Formula & Symmetry & Case & measured & Functional & Remark & Highest Γ-point phonon frequency [1/cm] \\
\hline
SiGe & P3m1 & +3% biaxial strain in the (0001) plane & Si0.5Ge0.5 (diamond-type random alloy, Fd-3m): highest zone-centre phonon 490 cm⁻¹ (film, 300 K, Raman scattering) & LDA & without LO-TO splitting & 472 \\
indium telluride (InTe) & Fm$\bar{3}$m & -1% uniaxial strain along [001] & - & PBE+D3(BJ) & without LO-TO splitting & 100 \\
ordered Ge$_{0.1}$Si$_{0.9}$ & I$\bar{4}$m2 & - & - & GFN1-xTB (tight binding) & without LO-TO splitting & 440 \\
InAlPSb & P$\bar{4}$m2 & -1% uniaxial strain along [100] & - & SevenNet-l3i5 (machine-learned potential) & without LO-TO splitting & 345 \\
LaScAl2O6 & P21/c & - & - & PBE & without LO-TO splitting & 803 \\
Ga3Al2P5 & I-4m2 & on the lattice of Ga3Al2As5 & - & PBE & without LO-TO splitting & 391 \\
2H-WSe$_2$ & - & at 2 GPa & WSe2 (P63/mmc) at ambient pressure: highest zone-centre phonon 310 cm⁻¹ (resonant Raman scattering) & rev-vdW-DF2 & without LO-TO splitting & 305 \\
ordered Ta$_{0.5}$Nb$_{0.5}$B & R$\bar{3}$m & - & - & PBE & without LO-TO splitting & 684 \\
CaAl2Si2 & P-3m1 & +3% biaxial strain in the (0001) plane, other dimensions held & - & PBE & without LO-TO splitting & 337 \\
α-NiS & - & - & NiS (R3m): highest zone-centre phonon 370 cm⁻¹ (Raman) & PBEsol & without LO-TO splitting & 290 \\
TlNb4O5F & P4/mmm & - & - & SevenNet-l3i5 (machine-learned potential) & without LO-TO splitting & 513 \\
lithium gold fluoride (LiAuF$_6$) & R$\bar{3}$ & -0.8% biaxial strain in the (0001) plane & - & LDA & without LO-TO splitting & 629 \\
ordered Ge$_{0.75}$Si$_{0.25}$ & C2/m & +3% uniaxial strain along [001], other dimensions held & - & r²SCAN & without LO-TO splitting & 454 \\
akimotoite (MgSiO$_3$) & R$\bar{3}$ & +3% biaxial strain in the (0001) plane, other dimensions held & unstrained MgSiO3 (R-3): highest zone-centre phonon 802 cm⁻¹ (powder, 293 K, Raman spectroscopy) & rigid-ion Morse (force field) & without LO-TO splitting & 879 \\
scandium bismuth aluminum oxide (ScBiAl$_2$O$_6$) & R3 & +0.8% uniaxial strain along [0001] & - & PBE & without LO-TO splitting & 689 \\
Ga2Al2PAs3 & P-4m2 & - & - & PBEsol & without LO-TO splitting & 417 \\
ThGeTe & I4/mmm & - & - & PBEsol & without LO-TO splitting & 189 \\
iron tin silicide (Fe$_3$SnSi) & R3m & - & - & PET-OMat-S (machine-learned potential) & without LO-TO splitting & 315 \\
indium gold antimonide (InAuSb$_2$) & P3m1 & on the lattice of InGaSb2 & - & PBE & without LO-TO splitting & 147 \\
Mo-Ru compound MoRu & P4/mmm & on the lattice of MoCu & - & r²SCAN & without LO-TO splitting & 242 \\
yttrium scandium aluminum nitride (Y$_2$ScAlN$_4$) & I4/mmm & - & - & SevenNet-l3i5 (machine-learned potential) & without LO-TO splitting & 621 \\
tetragonal PbTiO$_3$ & P4mm & +1.5% biaxial strain in the (001) plane & unstrained PbTiO3 (tetragonal perovskite, P4mm): highest zone-centre phonon 626.8 cm⁻¹ (ceramic, 300 K, unpolarised Raman) & PBEsol & without LO-TO splitting & 616 \\
Ru-Co-Al compound RuCoAl$_2$ & P4/mmm & +4.5% shear strain between [110] and [001] & - & r²SCAN & without LO-TO splitting & 398 \\
L10 PtZn & - & at 3 GPa & - & PBE & without LO-TO splitting & 199 \\
FeCoMn2 & Fm-3m & - & - & MACE-MPA-0 (machine-learned potential) & without LO-TO splitting & 233 \\
lutetium gallium aluminum nitride (LuGaAlN$_3$) & Imm2 & - & - & MACE-MPA-0 (machine-learned potential) & without LO-TO splitting & 625 \\
Ga$_5$SbAs$_6$ & Pmm2 & - & - & GFN1-xTB (tight binding) & without LO-TO splitting & 241 \\
Al4Sb3As & P-43m & - & - & PET-MAD-S 1.6 (machine-learned potential) & without LO-TO splitting & 347 \\
CdZnSSe & P3m1 & on the lattice of HgZnSSe & - & r²SCAN & without LO-TO splitting & 290 \\
Ru-Rh-Co compound Ru$_2$RhCo & P2/m & - & - & MACE-MPA-0 (machine-learned potential) & without LO-TO splitting & 199 \\
Cd2HgS3 & I-4m2 & -2% biaxial strain in the (001) plane & - & PBEsol & without LO-TO splitting & 292 \\
Ti-W compound TiW & Cmmm & +2% biaxial strain in the (001) plane & - & PBE & without LO-TO splitting & 220 \\